Calculated properties

[PET-MAD-S 1.6 (machine-learned potential)] InAl3B2N6 (Cm): volume per atom = 12 Å³ per atom
[SevenNet-l3i5 (machine-learned potential)] Na2IrO3 (No. 12), uniaxially strained by +2.25% along [100]: strain-induced change in total energy = 2.388 meV atom⁻¹, uniaxial tensile stress (negative in compression) = 2.950 GPa
[DFT (LDA)] InGaAsSb (No. 160): volume per atom = 28 Å³ per atom
[DFT-PBEsol] SrBaTi2O6 (No. 123): formation energy per atom = -3.2 eV per atom
[PBE+D3(BJ)] TiZrS4 (No. 156), uniaxially strained by -1.5% along [11-20]: lowest zone-center optical phonon frequency (negative if imaginary) = 17.75 cm^-1
[rev-vdW-DF2] 1T-TaSe2 (No. 164): density of states within about 0.2 eV of the Fermi energy = 0.484 states/eV per atom, mean carrier speed at the Fermi energy = 5.668 10⁵ m/s
[optB88-vdW] Ga2SeS (No. 187), uniaxially strained by -1% along [1-100]: direction-averaged hole mass m_h (harmonic mean) = 0.292 m₀
[PBE0] Rb2SnCl6 (No. 128): computed energy band gap = 4.6 eV; vs lab value: Rb2SnCl6 (Fm-3m): optical gap 4.42 eV (powder, diffuse reflectance)
[DFT-PBE] Hg5Sn (R32): formation energy per atom = 0.0 eV per atom
[TPSS] TiTaC2 (No. 10), uniaxially strained by +1.5% along [001]: computed energy band gap = 0.0 eV
[DFT-PBE] Sr3SiSe (P3m1): formation energy per atom = -0.8 eV per atom
[DFT (LDA)] MnNiZn2 (No. 123): unit-cell parameter a = 2.637 Å, c lattice constant = 6.628 Å, crystal density = 8.805 g/cm^3, avg. NN distance r_NN = 2.469 Å
[MACE-MPA-0 (machine-learned potential)] TaNb3C2N2 (No. 25), (100) in-plane biaxial strain of -2.25%, no out-of-plane cell relaxation: strain-induced change in total energy = 27.50 meV atom⁻¹, half-trace of the in-plane stress tensor (compression negative) = -18.61 GPa
[DFT-PBEsol] MnCo3 (No. 221): mean carrier speed at the Fermi energy = 2.705 10⁵ m/s, largest atomic spin magnetic moment = 2.165 Bohr magnetons; vs lab value: Co0.75Mn0.25 (alloy, Fm-3m): ordered moment 0.6 μB (for Co, average moment)
[DFT-PBE] C49 TiSi2, -3% axial strain along [010] at fixed cross-section: avg. NN distance r_NN = 2.501 Å, min. Ti–1NN distance = 2.579 Å, longest Ti bond length in the first coordination shell = 2.780 Å
[HSE06@PBE] InGaAlAs3 (No. 156), [0001]–[11-20] shear strain: +3.6%: computed energy band gap = 0.8 eV